Calculated properties

r2SCAN gives triclinic Mg11Ba6F34 (P-1, No. 2) a calculated smallest direct gap of 7.74 eV. r2SCAN+rVV10 predicts that triclinic C22H14N4O4 (P-1, No. 2) has a calculated smallest direct gap of 1.43 eV. HSE06 predicts that monoclinic nickel tungstate (P21/c, No. 14) has a calculated smallest direct gap of 1.85 eV and a calculated E_gap with SO coupling of 1.80 eV. Experimentally, NiWO4 (P2/c) has a smallest direct gap of 3.0 eV (nanostructure, UV-Vis-NIR absorbance) and an optical gap of 3.0 eV (from a Tauc plot that assumes an indirect gap, at room temperature, by optical absorption, on a platelet of compacted powder). r2SCAN+rVV10 gives orthorhombic TlGeI3 (Pnma, No. 62) a calculated smallest direct gap of 2.17 eV and a calculated E_gap with SO coupling of 1.91 eV.